[DFT (PBEsol)] cubic BAs in F-43m, +2.25% shear strain between [110] and [001] (remark: without LO-TO splitting): top zone-centre optical mode = 702 1/cm; vs experiment: unstrained BAs (zinc blende, F-43m): highest zone-centre phonon 698 cm⁻¹ (single crystal, 294 K, Raman spectroscopy)
[DFT (PBE)] tetragonal HfMoO5 in I4mm: density = 4.342 g/cc, mean nearest-neighbour distance = 1.865 angstrom, a-axis lattice constant = 5.297 angstrom, lattice constant c = 9.661 angstrom, mean distance d_avg of the 5 nearest atoms from the Hf site = 2.018 angstrom
[GFN1-xTB (tight binding)] Al4P2AsSb in R3m: min. optical phonon freq. at Γ (imag. as negative) = 15.18 1/cm
[DFT (PBE)] trigonal TiO2 (titania) in P3121, ε_[0001] = -0.5%, uniaxial: a-axis lattice constant = 5.764 angstrom, lattice constant c = 6.288 angstrom, density = 2.199 g/cc, mean nearest-neighbour distance = 1.820 angstrom, smallest first-neighbour distance of oxygen = 1.820 angstrom, maximum first-shell bond length around oxygen = 1.820 angstrom; vs experiment: unstrained TiO2 (phase not stated): density 4.25 g/cm³ (theoretical density)
[DFT (PBE)] HfSnO4 in Cmmm: formation enthalpy = -2.52 eV/atom
[DFT (PBEsol)] trigonal Hg3SeTe2 in P3m1, lattice parameters set to Cd3SeTe2 values: mean nearest-neighbour distance = 2.717 angstrom, mean distance d_avg of the 4 nearest atoms from the Hg site = 2.747 angstrom
[DFT (PBE)] rhombohedral Na2MgMn3O8 in R-3m: density = 3.841 g/cc, mean nearest-neighbour distance = 1.975 angstrom, a-axis lattice constant = 5.945 angstrom, lattice constant c = 15.39 angstrom, mean distance d_avg of the 3 nearest atoms from the Na site = 2.144 angstrom
[WC] monoclinic BaPbN2C2S2Cl2 in Pm, ε_[010] = -1.6%, uniaxial: energy relative to the unstrained structure = 0.490 meV atom⁻¹, uniaxial stress (tension positive) = -0.457 GPa
[DFT (PBE)] YSc2GaN4 in P4/mmm: volume per atom = 12.1 Å³ per atom
[DFT (PBE)] tetragonal CrNbF6 in I4/mmm, +4.5% biaxial strain parallel to (001), zero out-of-plane strain: magnetic moment = 0.39 μ_B/atom
[rev-vdW-DF2] rhombohedral CoPt2NiSi2 in R3m, at 5 GPa: volume per atom = 13.5 Å³ per atom
[DFT (PBE)] monoclinic PdNiSi2 in P21/m, +3% isotropic strain within the (001) plane: maximum first-shell bond length around palladium = 2.893 angstrom, lattice strain perpendicular to the (001) planes = -3.191 %